DFT results

formula; space group; system; theory; result; expt.
tetradymite-type Hf2PTe2; -; -; BEEF-vdW; lowest zone-centre optic mode frequency (negative when imaginary) 65.21 1/cm; -
tetragonal Ni4Pt; I4/m, tetragonal; -4.5% uniaxial strain along [110]; SevenNet-0 (machine-learned potential); lowest zone-centre optic mode frequency (negative when imaginary) 131.8 1/cm; -
NiAs-type BaO; P63/mmc; started as P63/mmc; r2SCAN meta-GGA; "lowest zone-centre optic mode frequency (negative when imaginary) 79.17 1/cm; κl,avg (300 K) 4.651 W m⁻¹ K⁻¹; phonon thermal conductivity perpendicular to the c-axis at room temperature 4.372 W m⁻¹ K⁻¹; κL,c(300 K) 5.210 W m⁻¹ K⁻¹; lattice thermal conductivity (κxx + κyy + κzz)/3 at room temperature with one isotope per element 4.663 W m⁻¹ K⁻¹"; BaO (Fm-3m): thermal conductivity = 3 W/(m K) (ceramic, 298 K), thermal conductivity = 2.3 W/(m K) (300 K)
CsCl-type KH; Pm-3m; +2.4% biaxial strain in the (001) plane, other dimensions held; GGA-PBEsol; "lowest zone-centre optic mode frequency (negative when imaginary) 370.3 1/cm; relative permittivity εr (electronic contribution, averaged over directions) 3.198; directionally averaged long-wavelength refractive index 1.788; optical anisotropy Δn (ne − no) -0.010"; unstrained KH (Fm-3m): refractive index = 1.453 (at 589 nm, 298 K)
trigonal Hg6S3SeTe2; P3m1, trigonal; -; PET-OMAD-S (machine-learned potential); lowest zone-centre optic mode frequency (negative when imaginary) 14.53 1/cm; -
cubic RhRuSnTi; F-43m, cubic; -; DFT-LDA; lowest zone-centre optic mode frequency (negative when imaginary) 131.1 1/cm; -
monoclinic ordered Ga0.25Al0.75P0.75Sb0.25; Cm, monoclinic; -3% uniaxial strain along [010], other dimensions held; HSE06 hybrid DFT; lowest zone-centre optic mode frequency (negative when imaginary) 61.21 1/cm; -
InGa3As4; P-43m; -; GGA-PBEsol; "lowest zone-centre optic mode frequency (negative when imaginary) 58.60 1/cm; κl,avg (300 K) 20.57 W m⁻¹ K⁻¹; lattice thermal conductivity (κxx + κyy + κzz)/3 at room temperature with one isotope per element 20.72 W m⁻¹ K⁻¹"; -